crystal; symmetry; measured; method; result
HgIn2Se4; I-4; band gap = 1.58 eV (experimental column of Table 2); HSE06 with spin-orbit coupling; computed Eg 1.30 eV
C49 HfSi2(001) surface; -; -; DFT (PBEsol); surface formation energy 1.68 J/m^2
Hf6Sn2As; P-62m; -; DFT (r2SCAN); net magnetization 0.00 μB per atom
Ca2BiF; P4/nmm; -; hybrid DFT (HSE06); computed minimum direct band gap 1.68 eV